Benchmark for MnBC5O5Cl2 (Fdd2)

Volume
- calculated, rVV10: 16.52 Å³/atom
- calculated, SevenNet-0+D3(BJ) (machine-learned potential): 17.21 Å³/atom
- calculated, r2SCAN+U+rVV10: 16.25 Å³/atom
- calculated, r2SCAN+rVV10: 16.2 Å³/atom
- calculated, optB88-vdW: 15.17 Å³/atom
- calculated, r2SCAN+D3(BJ): 16.61 Å³/atom
- calculated, HSE06+D3: 17.61 Å³/atom
- experiment: 17.30 Å³/atom (173 K, diffraction)